the aqueous cleavage of the B-N bond of B(OH)2-NHBH2 (a cluster model of boron nitride) by water (helped by H3PO4), 3 further explicit waters, etchant at 1 mol/L, associative path; PBE0-D3(BJ)/SMD//B3LYP-D4 (remark: this method missed its lab check); overall free-energy barrier ΔG‡ (25 °C, largest climb from the reactants or any earlier minimum) 71.8 kJ mol⁻¹; log10 of the Eyring rate constant per bond (s⁻¹) at 25 °C and 1 M etchant 0.2
gas-phase reaction AsH2(tBu) + NH3 → AsH(tBu)(NH2) + H2; transition-state theory on CCSD(T)//PBE0-D3(BJ) (remark: not checked against measurements; the barrier from the reactants' complex may be much higher); log10 of the pseudo-first-order rate constant in s⁻¹ at 100 Pa of co-reactant and 200 °C -24.4; log10 of the pseudo-first-order rate constant in s⁻¹ at 100 Pa of co-reactant and 300 °C -19.8; log10 of the pseudo-first-order rate constant in s⁻¹ at 100 Pa of co-reactant and 400 °C -16.5
NBN adsorbed on Mo(321); rev-vdW-DF2; Bader charge on the adsorbate (net) -1.67 e; change in work function due to adsorption of one adsorbate per 1.11 nm² 0.26 eV; upper end of the adsorbate's harmonic vibrational spectrum 1469 1/cm
Co3B in Pnma, No. 62; RPBE//rev-vdW-DF2 (remark: only collinear orders in a small cell were searched); total magnetic moment per formula unit 3.57 μ_B; highest magnetic moment on any atom 1.23 μ_B; vs experimental value: ordered moment 1.116 μB (for Co, saturation magnetization)
HNEt2 adsorbed on α-cristobalite SiO2(101) with 4.9 single silanols per nm², undissociated, 0.61 molecules/nm²; ωB97M-V//r2SCAN+rVV10 (remark: the same calculation in r2SCAN+rVV10 missed its lab check; at best metastable, as a reacted form is lower in r2SCAN+rVV10); adsorbate binding energy Eb (more negative = stronger binding) -0.92 eV
amorphous Si3N4, surface groups: 4.3 NH2/nm² + 4.3 NH/nm², reaction [C2H3O2]* + Hf(MeCp)2Me2 → Me* + [C2H3O2]Hf(MeCp)2Me (Hf(MeCp)2Me2 = dimethylbis(methylcyclopentadienyl)hafnium) at a full inhibitor layer of acetic acid (bound by AcOH + NH2* → C2H3O2* + NH3; 4.3 per nm²), simulation cell cross-section 1.16 nm²; r2SCAN+rVV10 (remark: an unconfirmed saddle; one patch of a glass that a learned potential made; the slab has a lower form); TS bond length of the reacting Hf–O pair 2.63 angstrom; TS bond length of the reacting C–Si pair 1.91 angstrom; TS bond length of the reacting Hf–C pair 2.64 angstrom; TS bond length of the reacting O–Si pair 1.90 angstrom
V_O near the a-SiO2/a-InGaZnO4 interface, model 2, distance from interface 2 into the amorphous SiO2: 5.7 Å; HISS (remark: one site in one model; the same calculation in HSE06 missed its lab check); ε(+2/0) − E_VBM, a-InGaZnO4 3.07 eV
gas-phase reaction CH3CH2OH + SiCl(OSiH3)3 → HCl + Si(OSiH3)3(OCH2CH3), second reactant: a molecular model of a chloride; surface modeled: silica; transition-state theory with Eckart tunneling on ωB97M-V//ωB97X-D3(BJ) (remark: not checked against measurements); log10 k at 100 °C (high-pressure limit, k in cm³ molecule⁻¹ s⁻¹) -23.7; log10 k at 200 °C (high-pressure limit, k in cm³ molecule⁻¹ s⁻¹) -22.3; log10 k at 300 °C (high-pressure limit, k in cm³ molecule⁻¹ s⁻¹) -21.3; log10 k at 400 °C (high-pressure limit, k in cm³ molecule⁻¹ s⁻¹) -20.5
cyclo[CH2CH2CHCHCH2CHCHCH] adsorbed on Rh(211); RPBE//rev-vdW-DF2 (remark: the same calculation in rev-vdW-DF2 missed its lab check); formation energy referenced to gas-phase CH4 and H2 8.63 eV
baddeleyite-type HfO2, point defect Mo_i, charge +2, spin 1, about Ci symmetry, nucleus: Mo with 6 O at 2.05 to 2.37 Å and 2 Hf at 2.56 Å, part of the defect and with the most spin; DD-PBE0 on HSE06 geometries (remark: transition-metal guests' couplings missed their lab check; the ground state is unsure; the orbital term is left out, and may be large); isotropic ⁹⁵Mo hyperfine coupling a 65.7 MHz; axial ⁹⁵Mo hyperfine coupling b (A∥ = a + 2b) 12.5 MHz
TiN(111), with a full layer of O in the places of the next N, and H on one O in three versus methylated amorphous SiO2 (a model of SiOCH), with 2.8 Si-CH3 and 1.4 OH per nm², initial uptake of bis(ethylcyclopentadienyl)ruthenium after the inhibitor (dimethylamino)trimethylsilane (100 Pa; a full layer wherever it stays), precursor pressure of 10 Pa; transition-state theory on optB88-vdW//r2SCAN+rVV10 (no better than guessing on published processes) (remark: r2SCAN+rVV10 missed its lab check on sticking probabilities; first steps on ideal surfaces, not a film's selectivity; one patch of a glass that a learned potential made; the limits are for a further step that takes 1 s or no time; the slab may have a lower form; this approach missed its lab check on selectivity; uptake on oxidised TiN is rough); lower end of the estimated range of log10 of the oxidised TiN versus SiOCH uptake-rate ratio at 150 °C 12.2; upper limit of log10 of the uptake rate on oxidised TiN over that on SiOCH at 150 °C 24.5
thermal ALD of IrSi on Si-terminated IrSi(011) (axes b < a < c) from Ir(Me-amd)(CO)2, then SiH4, then H2, doses: 10 Pa for 2 s then 100 Pa for 10 s then 100 Pa for 10 s, with 5 s purges, Me-amd: N,N'-dimethylacetamidinate; a mean-field microkinetic model on RPBE//rev-vdW-DF2 (worse than guessing on published processes) (remark: this model missed its lab check; growth from the precursor alone may be false; the precursor already loosens a ligand as it lands; the model has no sink for the precursor's carbon, so any that stays limits growth; no growth of IrSi, with solid SiC favoured; that may be false, as this functional puts deposition too far uphill; not yet steady); net growth per cycle (GPC) of Ir at 200 °C 0.00 atoms/nm²; net growth per cycle (GPC) of Si at 200 °C 0.0051 atoms/nm²
F occupying the oxygen site in amorphous 2:1:3 In-Ga-Zn oxide, O site, original bond lengths 1.87 Å (Ga) and 1.97, 2.02, 2.20 Å (Zn); HISS (remark: a learned potential made the glass; not checked against measurements; one site in one model; includes a lasting rearrangement of the glass); (1+/1−) defect level below the bottom of the conduction band -0.49 eV
gaseous MoOCl(OEt), name: chloro(ethoxo)oxomolybdenum; r2SCAN-D4//ωB97X-D3(BJ) (remark: not checked against measurements); IP_vert 8.15 eV; adiabatic IP 7.82 eV; VEA 1.19 eV; EA_adiab 1.35 eV; vertical detachment energy of the anion 1.46 eV
am-In2O3, O atom (bonded to 4 In; 3.32 Å from the defect) at an O vacancy holding one H (charge +1; as H on metal; the missing O was bonded to 4 In; nearest metals In at 2.0 Å, In at 2.1 Å, In at 2.4 Å, In at 2.4 Å and In at 3.7 Å); r²SCAN (remark: such values missed their lab check; a learned potential made the glass); ¹⁷O quadrupole coupling constant (C_Q) -1.22 MHz; EFG asymmetry parameter η 0.40
low-density amorphous InGaZnO4 (5.53 g/cm³), O atom (bonded to 1 In, 1 Ga and 2 Zn; 2.61 Å from the defect) at an O vacancy holding one H (charge -1; as H on metal; the missing O was bonded to 3 In and 1 Zn; nearest metals In at 1.7 Å, Zn at 2.0 Å, In at 2.5 Å, In at 2.7 Å and In at 2.8 Å); r²SCAN (remark: not checked against measurements; a learned potential made the glass; it may ionize in a larger cell; metals trap two of the electrons, and in HSE06 such forms are almost never as stable as charge +1; without the cell's charged background, about 0.2 eV higher per unit of positive charge; with the core hole its sign may differ); initial-state contribution to the O 1s binding energy shift from the average over O atoms in the defect-free film 0.09 eV; O 1s binding energy shift in the initial-state approximation, relative to the same atom without the defect 0.16 eV
isolated Al⁰–Ta⁰ atom pair, lowest-energy state found, separate α and β spatial orbitals; scalar-relativistic r2SCAN; excess of α over β electrons at an interatomic distance of 1.2 Å 2; excess of α over β electrons at an interatomic distance of 1.3 Å 2; excess of α over β electrons at an interatomic distance of 1.4 Å 2; excess of α over β electrons at an interatomic distance of 1.5 Å 2; excess of α over β electrons at an interatomic distance of 1.6 Å 2; excess of α over β electrons at an interatomic distance of 1.8 Å 2
zinc-blende GaAs in F-43m, interstitial N, charge -1, atom: Ga with 1 N at 1.91 Å and 4 As at 2.42 to 2.69 Å, 1.9 Å from the defect; HSE06 ΔSCF on r2SCAN geometries (remark: such values missed their lab check, which had only other elements; one k-point can split like atoms by about 0.3 eV); Ga 2p core-level shift (CLS) referenced to the ideal bulk crystal -0.52 eV
clean C54-TiSi2(001), N atom (bonded to 2 N, and to Si of the surface) of intact adsorbed benzotriazole, at a coverage of 0.64/nm²; r2SCAN ΔSCF on r2SCAN+rVV10 geometries (remark: its lab check passed, but had no case like this; the thin slab distorts; the surface is metastable, as it has a lower form); N 1s XPS peak position on a Fermi-referenced binding-energy scale calibrated with one measured line 399.56 eV
clean tungsten (110) surface, bis(cyclopentadienyl)dihydridomolybdenum adsorbed on a full inhibitor layer of acetylacetone (enol) (bound by Hacac → C5H7O2* + ½ H2; 2.7 per nm²), simulation cell cross-section 1.48 nm²; r2SCAN+rVV10 (remark: not checked against measurements); energy of molecular adsorption, with negative values meaning bound -0.58 eV
gas-phase dissociative ionization e⁻ + SiCl2(thf) → SiCl2⁺ + THF + 2 e⁻, thf: tetrahydrofuran; PBE0-D3(BJ)//ωB97X-D3(BJ) (remark: not checked against measurements); minimum energy thermochemically required for the reaction at 0 K 10.27 eV
a free-standing (010) film of 6 cation layers cut from non-polar orthorhombic (Pbcn) Hf0.5Zr0.5O2, indexed on a 4.9 × 5.7 × 5.2 Å cell, Hf and Zr in alternate planes, bare; one-shot HSE06 on r2SCAN+rVV10 orbitals and geometries (remark: not checked against measurements); surface energy per unit area (mean of both faces) 1.3 J/m2; energy with respect to the bulk monoclinic (P21/c) phase 438.3 meV per cation; parent bulk phase energy with the monoclinic (P21/c) bulk set to zero 82.2 meV per cation
oxidation of the Ge–Si bond in the SiGe cluster model Ge(SiH3)(OH)2-SiH3 by H2O2 in aqueous solution, +6 explicit H₂O, c(etchant) = 1 mol/L, stepwise oxidation, alternative to the most favorable path found; ωB97M-V/SMD//B3LYP-D4 (remark: this method missed its lab check; ωB97M-V's barriers for Ge and SiGe are far above those from measured etch rates); overall free-energy barrier ΔG‡ (25 °C, largest climb from the reactants or any earlier minimum) 102.9 kJ mol⁻¹
4H-SiC in P6_3mc, No. 186, (V_C–V_C) defect complex, ground-state configuration in each charge state; HSE (remark: not checked against measurements); minimum principal component of the elastic dipole tensor for q = 0 (positive = expansive) -24.4 eV; intermediate eigenvalue of the elastic dipole tensor in charge state 0 (positive for lattice expansion) 3.2 eV; highest principal component of the elastic dipole tensor, P_max (charge state 0, positive for expansion of the host) 10.8 eV
amorphous oxide of In and Zn in the atomic ratio 1:2, Zn atom (bonded to 4 O; 2.44 Å from the defect) at an O vacancy holding two H (charge +2; as one H on metal and a hydroxyl; the missing O was bonded to 2 In and 2 Zn; nearest metals Zn at 2.0 Å, In at 2.1 Å, In at 2.6 Å, Zn at 3.0 Å and Zn at 3.0 Å); LAK on r2SCAN geometries (remark: such values missed their lab check; a learned potential made the glass); ⁶⁷Zn quadrupole coupling constant (C_Q) 21.3 MHz
Ga2O3 in C2/m, β-gallia-type structure, axes b < c < a, β = 104°, in uniaxial strain normal to (001), lateral lattice held; r²SCAN; lowest vibrational frequency of a small supercell strained 7.5% in tension (rigid translations removed, imaginary shown as negative) 2.88 THz; lowest vibrational frequency of a small supercell strained 9% in tension (rigid translations removed, imaginary shown as negative) 2.65 THz
atomic Co on a single SnS2 sheet (1T polytype, isolated adatom); r2SCAN+rVV10 (remark: may depend on the cell and k-mesh); shortest interatomic distance to S at the top of the lowest hopping barrier 2.22 angstrom; height above the topmost atom of the clean surface at the saddle point of the lowest-barrier hop 0.93 angstrom; Bader charge at the saddle point of the lowest-barrier hop 0.67 e; magnitude of the Hirshfeld atomic spin population N↑ − N↓ of the adatom at the easiest hop's saddle point 1.86 μ_B
the gas-phase reaction ZrCl3(NHtBu) → ZrCl3(NH2) + Me2C=CH2; PBE0-D3(BJ); magnitude of the imaginary frequency at the transition state 770 1/cm; RTS(C-H) for bond breaking 1.171 angstrom; RTS(N-C) for bond breaking 2.657 angstrom; r‡(N···H), forming 1.803 angstrom
silicon oxycarbide (amorphous, 9 at% C, 0 at% H, model formula Si42C10O64), reaction Si-C + H2O → Si-OH + H-C of one molecule with one Si-C bond, at one 1.98 Å bond picked for a low product, with the attacked Si bonded to 3 O and 1 C, and the leaving C to 4 Si at angles of 108°, 108° and 120° to the bond, with the molecule beside it, before it reacts; r2SCAN+rVV10 (remark: the glass is a bond-switching model; other bonds change too); QTAIM charge of the attacked Si center 3.10 e; Bader charge of the leaving carbon -2.77 e; QTAIM charge of the molecule's O atom -1.32 e; Bader charge on the transferred H atom 0.65 e
Σ3 (11-1)/(-1-15)[1-10] asymmetric tilt grain boundary in rock-salt HfN; PBEsol + Landauer transport (remark: the same calculation in r2SCAN missed its lab check on pure metals' clean boundaries); specific resistance (resistance × area) 1.75 fΩ m²; mean reflection coefficient for electrons arriving from the (11-1) grain 68.1 %; mean reflection coefficient for electrons arriving from the (-1-15) grain 65.4 %; ballistic Landauer conductance per unit area 0.3821 ×10¹⁵ S/m²
aqueous HF + Hf(OH)3(OHf(OH)3) reaction that gives HfF(OH)3 + Hf(OH)4, un-ionized molecules at 1 M in pure water, without explicit solvation; r2SCAN-D4/SMD//B3LYP-D4 (remark: checked against only a few measurements; the continuum hydrates HF too weakly); G(products) − G(reactants) at 25 °C -50.1 kJ mol⁻¹
reaction Ru(EtCp)2(g) + AlH3(N(CH3)3)(g) → RuAl(s) + 2 cyclo[C(CHCH3)CHCHCHCH](g) + N(CH3)3(g) + 5/2 H2(g); CCSD(T) with measured sublimation enthalpies and rev-vdW-DF2's formation energy of the solid; enthalpy change of the reaction at 298 K 1.64 eV